[r²SCAN] trigonal platinum diantimonide (PtSb2) (P-3m1), (10-10) face, slab thickness = 3.5 Å: work function Φ = 4.9 eV
[PBEsol] W2MoCrN4 (Cm), (010) surface, 5.7 Å film: work function Φ = 4.5 eV
[r2SCAN+rVV10] monoclinic NbMoSe4 (Cm), isolated sheet, 2L: work function Φ = 5.7 eV
[r²SCAN] beta-gold monoselenide, (010) face, slab thickness = 3.8 Å: work function Φ = 4.4 eV
[PBE+D3(BJ)] rhombohedral CdHgPCl (R3m), isolated sheet, 1-layer (remark: doubtful: the k-mesh, or the interpolation on it, may be too coarse): work function Φ = 4.1 eV
[PBEsol] AlB2-type scandium diboride (P6/mmm), (11-20) face, slab thickness = 6.3 Å: work function Φ = 3.9 eV [expt.: work function = 5 eV (single crystal, (11-20) face, synchrotron X-ray photoemission)]
[r²SCAN] TiVSi4 (P21/m), (010) surface, 7.1 Å film: work function Φ = 4.6 eV
[LDA] Heusler MnNi2Sb (Fm-3m), (110) surface, 4.2 Å film: work function Φ = 4.4 eV
[rev-vdW-DF2] ThCr2Si2-type BaRh2As2 (I4/mmm), (101) face, slab thickness = 3.8 Å: work function Φ = 4.3 eV
[PBEsol] hexagonal AgZn2 (P6_3/mmc), (10-10) face, slab thickness = 8.8 Å: work function Φ = 4.4 eV
[rVV10] VCrP2Se8 (C2), sheet, 2 layers: work function Φ = 5.2 eV
[PBE] indium(III) phosphide (InP), (110)-oriented slab, t ≈ 10 Å, outermost In atoms replaced with B: work function Φ = 5.5 eV